DFT results

According to PBEsol, monoclinic LuVS4 (lutetium vanadium sulfide) (C2/c) (keeping the LuNbS4 lattice) (remark: without LO-TO splitting) has a highest Γ-point phonon frequency of 397 1/cm. According to PBEsol, beta-cristobalite silicon dioxide (I-42d) (+4.5% biaxial strain parallel to (110)) (remark: without LO-TO splitting) has a highest Γ-point phonon frequency of 1123 1/cm. When unstrained SiO2 (P42/mnm) is measured, the highest zone-centre phonon is 966.2 cm⁻¹ (Raman). According to PET-OMat-S (machine-learned potential), LaYRhNi (Amm2) (remark: without LO-TO splitting) has a highest Γ-point phonon frequency of 148 1/cm. According to PBEsol, orthorhombic Au3Cu5 intermetallic (Cmmm) (at a pressure of 12 GPa) (remark: without LO-TO splitting) has a highest Γ-point phonon frequency of 248 1/cm. At the LDA level, cubic HfAuCd2 intermetallic (F-43m) (remark: without LO-TO splitting) shows a highest Γ-point phonon frequency of 147 1/cm. According to PBEsol, monoclinic Ba2Bi2O2S3 (C2/m) (-0.75% biaxial strain parallel to (100)) (remark: without LO-TO splitting) has a highest Γ-point phonon frequency of 544 1/cm. At the PBEsol level, tetragonal Zr2CB (P4mm) (remark: without LO-TO splitting) shows a highest Γ-point phonon frequency of 573 1/cm. According to r2SCAN, orthorhombic In4GaAsSb4 (Imm2) (remark: without LO-TO splitting) has a highest Γ-point phonon frequency of 209 1/cm. At the PBEsol level, HgInPTe (R3m) (+3% biaxial strain in the (10-10) plane) (remark: without LO-TO splitting) shows a highest Γ-point phonon frequency of 280 1/cm. At the GFN1-xTB (tight binding) level, 1T-titanium(IV) sulfide (P-3m1) (+3.38% [11-20]/[1-100] shear strain) (remark: without LO-TO splitting) shows a highest Γ-point phonon frequency of 312 1/cm. At the PBEsol level, hexagonal BaAs (barium arsenide) (P-62m) (remark: without LO-TO splitting) shows a highest Γ-point phonon frequency of 245 1/cm. At the PET-OMAD-S+D3(BJ) (machine-learned potential) level, CsKNa2S2 (P4mm) (remark: without LO-TO splitting) shows a highest Γ-point phonon frequency of 239 1/cm.